DFT results

TiSiC2 (space group P-4m2, #115) (-1% biaxial strain parallel to (110)) was studied in PBEsol, where its volume equals 11.5 Å³/atom.

Al3P2N (space group P3m1, #156) was studied in PBEsol, where its volume equals 16.8 Å³/atom.

Within PBEsol, SrBa (space group Pm-3m, #221) is found to have a volume of 55.0 Å³/atom.

Within PBE, CuAu-ordered GaAlAs2 (space group P-4m2, #115) is found to have a volume of 23.8 Å³/atom.

CuMo (space group P4/nmm, #129) was studied in EAM (force field) (remark: doubtful: it relaxed to a cell whose proportions differ from the given one's by over 8%), where its volume equals 14.5 Å³/atom.

Within optB88-vdW, Li2PtAl (space group F-43m) is found to have a volume of 13.9 Å³/atom. As measured, Li2PtAl (F-43m) has a volume of 13.47 Å³/atom (diffraction).

aluminium (Al) (space group Fm-3m, #225) (-1.5% biaxial strain parallel to (001)) was studied in r2SCAN (remark: doubtful: the k-mesh, or the interpolation on it, may be too coarse), where its volume equals 15.6 Å³/atom. As measured, unstrained Al (Fm-3m) has a volume of 16.60 Å³/atom (diffraction).

MgZnO2 (space group P-4m2) (+1.6% biaxial strain in the (100) plane) was studied in PET-OMat-S+D3(BJ) (machine-learned potential), where its volume equals 12.2 Å³/atom.

NbMo3 (space group Cmmm) was studied in PBEsol, where its volume equals 15.8 Å³/atom.

Al2Ga2P3As (space group P3m1, #156) was studied in GFN1-xTB (tight binding), where its volume equals 22.0 Å³/atom.

InB3P4 (space group P-4m2, #115) was studied in LDA, where its volume equals 14.0 Å³/atom.

B1 vanadium(IV) carbide was studied in PET-OMAD-S (machine-learned potential), where its volume equals 8.7 Å³/atom. In experiments on it, the volume is 9.14 Å³/atom (diffraction).